Computed values

crystal  space group  expt.  theory  ΔEf [eV atom⁻¹]
PdSn₂  I4/mcm, tetragonal  PdSn2 (I41/acd): formation enthalpy -150 kJ/mol, or -0.518 eV per atom (at 300 K, by direct drop calorimetry)  DFT-r2SCAN  -0.3
LuReC2  P63/mmc  -  DFT-r2SCAN  -0.3